Q: What does r²SCAN give for ordered Ge0.25Si0.75 (I-42d)?
A: The atomic volume is 20.7 Å³/atom.

Task: estimate the r²SCAN result for the (10-12) surface of ScNi2Ge (P63/mmc) (no spin).
Answer: vacuum work function 3.88 eV

Task: estimate the r2SCAN, from the optical spectrum result for Ti2Sc3N4 (P-3m1) (wavelength: 500, thickness: 10).
Answer: plasma frequency ωp of the free electrons 2.92 eV

Q: What does HSE06 give for hübnerite (manganese tungstate)?
A: The calculated minimum vertical gap between the valence and conduction bands is 3.26 eV.

Q: What does r2SCAN+rVV10 give for Bi2In2Te5 (P-3m1)?
A: The shear modulus G is 15 GPa and the Young's modulus E is 40 GPa.

Q: What does r²SCAN give for the (11-23) face of CuKTe (P6_3/mmc)?
A: The surface energy σ is 0.37 J m⁻².

Task: estimate the r²SCAN result for Pt5Fe (Cmmm).
Answer: shear modulus G 90 GPa and Young's modulus E 242 GPa

Q: What does HSE06 give for ScGaN2 (Pna21)?
A: The calculated band gap is 4.56 eV.

Q: What does vdW-DF3-opt2 give for Ta3Se2 (I4/mmm)?
A: The E_form is -0.51 eV per atom.

Q: What does r²SCAN give for Ca4GdBi3 (P-6c2)?
A: The bulk modulus B0 is 40 GPa.

Q: What does AMSET without the carriers' screening of phonons (r2SCAN's bands fitted to HSE06's, with spin-orbit coupling) give for ZnAlSbTe (R3m)?
A: The hole mobility at 600 K (AMSET) is 68 cm² V⁻¹ s⁻¹, the p-type PF_max (AMSET, 600 K) is 18.3 μW/(cm K²), the AMSET-predicted Seebeck coefficient α at nh = 10¹⁹ cm⁻³ and T = 600 K is 339 μV/K, the ZT_max (p-type, T = 600 K, κph assumed) is 0.66, the AMSET hole mobility along the second-best axis at 600 K is 80 cm² V⁻¹ s⁻¹ and the hole POP scattering rate at 600 K (undoped crystal) is 52.1 per ps.

Task: estimate the HSE06 result for α-cadmium orthotellurate.
Answer: E_form -1.12 eV per atom

Task: estimate the r2SCAN+rVV10 result for ZnCa3O (R-3c).
Answer: calculated band gap 0.00 eV

Task: estimate the r2SCAN+rVV10 result for LaKTe2 (R-3m).
Answer: atomic volume 38.4 Å³/atom
Measurements on it find a volume of 38.36 Å³/atom (diffraction).

Task: estimate the Eliashberg theory (on r2SCAN's linear response, with PBEsol's spin-orbit correction) result for AlW2Si3 (P4mm).
Answer: Sommerfeld constant from r2SCAN with any spin-orbit coupling correction included 5.87 mJ/(mol K²), r2SCAN superconducting critical temperature from the anisotropic Eliashberg equations with any spin–orbit coupling (SOC) correction applied 0.0 K, electron-phonon coupling constant λ 0.28, superconducting critical temperature Tc (isotropic Migdal–Eliashberg, r2SCAN, with any spin–orbit coupling correction) 0.0 K, electron–phonon coupling constant times mean square phonon energy (r2SCAN, including any spin–orbit correction) 275 meV² and Allen–Dynes logarithmic average frequency 25.0 meV

Task: estimate the HSE06 result for FeSrN2 (P-1).
Answer: calculated minimum vertical gap between the valence and conduction bands 1.09 eV